## trigonal LaMg2Ge2 (P-3m1, #164)
r²SCAN results
density of states within about 0.2 eV of the Fermi level: 0.539 states/eV per atom
shear modulus (Hill average): 29.01 GPa
Young's modulus (Hill average): 74.51 GPa
elastic constant C11: 95.36 GPa
elastic constant C12: 40.33 GPa
elastic constant C13: 39.59 GPa

## antifluorite Na2Te
PBEsol results
bulk modulus: 20 GPa

## trigonal Hf2TaC3 (P-3m1, #164)
PBE+SOC results
density of states within about 0.2 eV of the Fermi level: 0.236 states/eV per atom

## A15 V3Ir
PBE results
density of states within about 0.2 eV of the Fermi level: 0.689 states/eV per atom

## monoclinic Ba3SrN2Br2 (Pm, #6)
LDA results
remark: doubtful
hole mass (harmonic mean over directions): 1.541 m_e

## InAl2P2As (I-4m2)
GFN1-xTB (tight binding) results
shear modulus (Hill average): 27.43 GPa
Young's modulus (Hill average): 72.60 GPa
elastic constant C11: 111.7 GPa
elastic constant C12: 42.25 GPa
elastic constant C13: 57.63 GPa
elastic constant C33: 80.75 GPa

## tetragonal ZrHfC2 (P4/mmm, #123)
PBEsol results
resistivity times mean free path, ρλ (in the basal plane): 29.99 10⁻¹⁶ Ω m²
resistivity times mean free path, ρλ (along c): 29.16 10⁻¹⁶ Ω m²
Poisson's ratio (Hill average): 0.204
longitudinal speed of sound in a polycrystal: 7.022 km/s
transverse speed of sound in a polycrystal: 4.284 km/s
elastic Debye temperature: 607.4 K

## rhombohedral AlNbC (R3m, #160)
PBEsol results
density of states within about 0.2 eV of the Fermi level: 0.209 states/eV per atom
mean Fermi velocity: 5.692 10⁵ m/s
shear modulus (Hill average): 135.9 GPa
Young's modulus (Hill average): 329.8 GPa
elastic constant C11: 404.2 GPa
elastic constant C12: 104.1 GPa

## beta-brass (CuZn) (Pm-3m, #221)
PBEsol results
density of states within about 0.2 eV of the Fermi level: 0.245 states/eV per atom
mean Fermi velocity: 13.48 10⁵ m/s
Drude plasma energy (mean over directions): 9.717 eV
resistivity times mean free path, ρλ (mean over directions): 7.087 10⁻¹⁶ Ω m²

## rutile ZnF2 (P42/mnm)
HSE06 results
calculated band gap: 6.07 eV
experiment: band gap 7.0 eV

## hexagonal LaCl3 (P63/m)
HSE06 results
calculated smallest direct gap: 5.735 eV
experiment: band gap 7.0 eV

## hexagonal CaYGeH (P-6m2, #187)
r²SCAN results
density of states within about 0.2 eV of the Fermi level: 0.090 states/eV per atom